{"formula": "ZrO2", "sg": "P42/nmc", "xc": "RPBE", "remark": "of the electrons alone, at long wavelengths", "RI": 2.33, "optical birefringence": 0.182, "measured": "ZrO2 (phase not stated): size of the birefringence 0.07; ZrO2 (tetragonal, P42/nmc): refractive index 2.05 (film, visible region, approximate)"}
{"formula": "MoVO5", "sg": "P4/n", "xc": "PBE+D3", "remark": "D3 may have made this false", "volume [Å^3/atom]": 14, "measured": "volume 13.30 Å³/atom (diffraction)"}
{"formula": "zinc-blende ZnS", "xc": "HSE06+D3", "calculated E_gap [eV]": 3.5, "measured": "band gap 3.84 eV (β, zincblende)"}
{"formula": "half-Heusler SnNiTi", "xc": "OFR2", "compressional wave velocity v_p [km/s]": 5.75, "transverse sound velocity [km/s]": 3.21, "Debye temperature (Θ_D) [K]": 414, "measured": "Debye temperature 417 K (calorimetric, low-temperature specific heat)"}